Calculations on L10 FeNi (uniaxial strain ∥ [001]: +1.2%) with GGA-PBEsol yield a magnetic moment of 1.59 μB/atom. In experiments on unstrained Fe0.5Ni0.5 (alloy, Fm-3m), the saturation moment per atom is 1.65 μB (magnetisation).